Simulation summary

Formula & Symmetry & System & Method & Remark & Result & expt. \\
\hline
Ga₃Au & Pm-3n, cubic & - & r²SCAN & doubtful & average DOS within approximately ±0.2 eV of the Fermi level 0.389 states/eV per atom & - \\
B₂AsN & P-4m2, tetragonal & - & GGA-PBEsol & - & lattice parameter a 2.973 angstrom; cell parameter along the c axis 4.278 angstrom; density ρ 4.855 g/cm^3; mean nearest-neighbour distance 1.772 angstrom & - \\
MnS (manganese(II) sulfide) & R-3m, rhombohedral & - & DFT-LDA & - & largest local magnetic moment (spin contribution) 3.944 μ_B; Hill-averaged shear modulus GH 52.64 GPa; VRH-averaged elastic modulus E 133.0 GPa; elastic stiffness coefficient c11 166.3 GPa; elastic stiffness coefficient c12 50.26 GPa; elastic stiffness coefficient c13 65.37 GPa & MnS (α, Fm-3m): ordered moment = 5 μB (for Mn, 4.2 K) \\
ZrHf₂Er & Pmm2, orthorhombic & - & SevenNet-0 (machine-learned potential) & - & Hill-averaged shear modulus GH 9.06 GPa; VRH-averaged elastic modulus E 26.25 GPa; polycrystalline Poisson's ratio ν (Hill average) 0.448; longitudinal sound speed in the polycrystalline material 3.036 km/s; transverse sound velocity vt of the polycrystalline aggregate 0.928 km/s; Debye temperature (elastic) 108.7 K & - \\
NbWS4 & P-6m2 & - & DFT-LDA & - & average DOS within approximately ±0.2 eV of the Fermi level 0.418 states/eV per atom & - \\
Hf₃B₂ & P6₃/mmc, hexagonal & - & PET-OMAD-S (machine-learned potential) & - & heat of formation -0.30 eV per atom & - \\
WCu2Al & Fm-3m & - & MACE-MPA-0 (machine-learned potential) & - & mean atomic volume 13.4 Å³ per atom & - \\
rock-salt cesium hydride & Fm-3m, cubic & - & rSCAN & - & calculated bandgap 2.52 eV & band gap = 4.4 eV (at zero pressure) \\
ZrAl₂MgO₆ & P4/mmm, tetragonal & - & SCAN & - & Hill-averaged shear modulus GH 123.9 GPa; VRH-averaged elastic modulus E 313.2 GPa; elastic stiffness coefficient c11 440.8 GPa; elastic stiffness coefficient c12 112.7 GPa; elastic stiffness coefficient c13 122.3 GPa & - \\
GaLi & Fd-3m, cubic & - & DFT-LDA & - & min. optical phonon freq. at Γ (imag. as negative) 186.9 1/cm & - \\
CuZrHf & I4mm, tetragonal & - & GGA-PBE & - & average DOS within approximately ±0.2 eV of the Fermi level 0.544 states/eV per atom; avg. Fermi velocity vF 3.923 10⁵ m/s & - \\
orthorhombic platinum silicide & Pnma, orthorhombic & +1.6% uniaxial strain along [001] & GGA-PBE & - & lattice parameter a 5.638 angstrom; cell parameter along the b axis 3.600 angstrom; cell parameter along the c axis 6.089 angstrom; density ρ 11.99 g/cm^3; mean nearest-neighbour distance 2.440 angstrom; smallest first-neighbour distance of silicon 2.440 angstrom & PtSi (Pnma): a = 5.595, b = 3.603, c = 5.932 Å (diffraction, on the paper's own axes); unstrained PtSi (orthorhombic, Pnma): density = 12.4 g/cm³ (298 K) \\
SnAlBa & P-6m2, hexagonal & - & r²SCAN & - & heat of formation -0.57 eV per atom & - \\
SnSi₂Ge₃ & Imm2, orthorhombic & -1% uniaxial strain along [001] & SevenNet-0 (machine-learned potential) & without LO-TO splitting & highest phonon wavenumber at q = 0 (without LO–TO splitting) 336 1/cm & - \\
ordered Hg₀.₄Mg₀.₆S₀.₈Se₀.₂ & R3m, rhombohedral & +2% biaxial strain in the (0001) plane, other dimensions held & GGA-PBEsol & doubtful: the gap is so narrow that the bands may be inverted & effective mass of electrons 0.07 m₀ & - \\
KNa3In2Al2 & P-4m2 & - & MACE-MPA-0 (machine-learned potential) & - & mean atomic volume 25.3 Å³ per atom & - \\
CuC₅N₃H₄S & P2₁, monoclinic & - & PET-MAD-S 1.6+D3(BJ) (machine-learned potential) & - & mean atomic volume 11.4 Å³ per atom & volume = 12.08 Å³/atom (293 K, diffraction) \\
hexagonal-diamond germanium & - & -1% biaxial strain in the (0001) plane & PBE+rVV10L & - & E_strain 2.413 meV/atom; ⟨σ∥⟩ (tension positive) -1.656 GPa & - \\
ordered GeS₀.₂₅Se₀.₇₅ & Pmc2₁, orthorhombic & -2% uniaxial strain along [100] & rev-vdW-DF2 & - & maximum distance from Se to its first-shell neighbors 2.612 angstrom; mean lateral strain ε_lat 0.970 % & - \\
wurtzite GaN & P63mc & - & GGA-PBE & - & min. optical phonon freq. at Γ (imag. as negative) 137.4 1/cm; mean high-frequency relative permittivity 5.980; mean long-wavelength refractive index 2.445 & electronic permittivity = 5.35, refractive index = 2.4 (wurtzite, at 555 nm, 300 K) \\
VO₂ (vanadium dioxide) & Fm-3m, cubic & at 6 GPa & PET-OMat-S (machine-learned potential) & - & mean atomic volume 9.0 Å³ per atom & VO2 (P21/c) at ambient pressure: volume = 9.79 Å³/atom (diffraction) \\
AlInMgO₄ & Imma, orthorhombic & +2% uniaxial strain along [001], other dimensions held & GGA-PBEsol & - & directional harmonic mean hole mass ⟨1/mh*⟩⁻¹ 1.480 m₀; E_strain 3.113 meV/atom; uniaxial stress (tension positive) 4.825 GPa & - \\
GaSc₂BBi₄ & P3m1, trigonal & - & GGA-PBE & - & mean atomic volume 32.1 Å³ per atom & - \\
ordered TiTaSi₁.₅Ge₀.₅ & Pmm2, orthorhombic & +1.2% biaxial strain in the (001) plane & GGA-PBEsol & - & maximum distance from Si to its first-shell neighbors 3.149 angstrom; out-of-plane strain ε⊥ for the (001) orientation -1.405 % & - \\